First-principles data

r²SCAN predicts that MgPt5Si in P4/mmm, No. 123 has a formation energy of -0.69 eV atom⁻¹. r²SCAN gives Ta3W in Immm, No. 71 a total magnetic moment per atom of 0.00 μ_B/atom. HSE06+D3 gives YBiO4 in Pbcm, No. 57 a V/N of 12.6 Å3/atom. DD-RSH-CAM with spin-orbit coupling predicts that K3NbTeS3 in Pm, No. 6 has a theoretical excess of the smallest direct bandgap over the fundamental bandgap at the DD-RSH-CAM level of 0.00 eV. HSE06 with spin-orbit coupling predicts that Bi4TeSe5 in P2/m, No. 10 has a theoretical electronic band gap of 0.12 eV. r2SCAN+rVV10 predicts that CuInTiS3 in Cmcm, No. 63 has a modulus of elasticity in shear of 30 GPa and a Young's modulus E of 75 GPa. r²SCAN gives BaAu2O4 in I4_1/a, No. 88 a total magnetic moment per atom of 0.00 μ_B/atom. r2SCANh predicts that BiRhTi4Sn14O40 in P-1, No. 2 has a theoretical electronic band gap E_g with SOC included of 1.61 eV, a density ρ of 6.67 g/cm³ and a decomposition energy ΔE_d (compound minus competing phases) of 38 meV per atom. r2SCAN+rVV10 predicts that Ag in P4132 has a mean surface energy of the equilibrium morphology of 1.20 J m-2, a flatness of the Wulff construction of 1, a particle elongation (Gibbs–Wulff construction) of 1, a sphericity of the Wulff shape of 0.99 and a formation energy ΔE_f for a 5 nm crystallite of 0.217 eV atom⁻¹. When Ag (Fm-3m) is measured, the mean surface energy is 1.14 J/m². r²SCAN predicts that the HfTa2Nb2W12Os2 (0001) surface in R-3m, No. 166 has a γ_surf of 2.96 J m-2. r2SCAN+rVV10 predicts that TaAlSi in Fdd2, No. 43 has a bulk modulus K of 173 GPa. HSE gives Ca8MgCd3As4Te6 in P3m1, No. 156 a theoretical smallest direct band-gap energy E_g,dir of 1.48 eV and a theoretical electronic band gap E_g with SOC included of 1.34 eV. r²SCAN predicts that La3Co4Si4Cl in I-4m2, No. 119 has a bulk modulus K of 88 GPa. r²SCAN predicts that the (10-11) surface of HfSn2 in P6222 has an electron work function of 4.31 eV. r2SCAN+rVV10 predicts that BaScN3 in Cmme, No. 67 has a site magnetic moment (max.) of 0.24 Bohr magnetons, a saturation magnetic polarisation J_s of 0.00 T and a ferromagnetic stabilization energy relative to the lowest competing magnetic order of -65 meV per magnetic atom. a hybrid's calculation of manganese's light (HSE06 ΔSCF on r2SCAN+U's structure, scaled to measurement) predicts that Ca4Ta2O9 in P2_1/c, No. 14 (ion: Mn2+) has a Mn²⁺ photoluminescence (PL) energy of 1.85 eV. the study of doping limits (r2SCAN, against HSE06's band edges) predicts that Lu3CuSiS7 in P6_3, No. 173 has a p-type dopability limit above the valence band edge of 0.69 eV, an E_CBM − E_pin for n-type doping of 1.17 eV and a doping limit (lesser of n-type and p-type) of 0.69 eV. r²SCAN gives the (20-25) surface of Cu3Si2 in R-3m an electron work function of 4.59 eV. HSE predicts that NaBa7Bi3Te3 in R3 has a theoretical electronic band gap of 1.51 eV. the study of doping limits (r2SCAN+rVV10, against HSE06's band edges) predicts that BaZn2Sb2 in Pnma, No. 62 has a p-type dopability limit above the valence band edge of -0.85 eV and an E_CBM − E_pin for n-type doping of -0.16 eV. r2SCAN+rVV10 predicts that the Pt2MoP7F24 (02-21) surface in R3m, No. 160 has a γ_surf of 0.14 J m-2. r²SCAN gives CsBiO2 in C2/c, No. 15 a formation energy of -1.45 eV atom⁻¹. r²SCAN gives the Ni2GaSi3 (1 0 1) surface in P-4m2, No. 115 (no spin) a γ_surf of 1.29 J m-2. r2SCAN+rVV10 predicts that WFeGe in F-43m, No. 216 has a bulk modulus K of 240 GPa.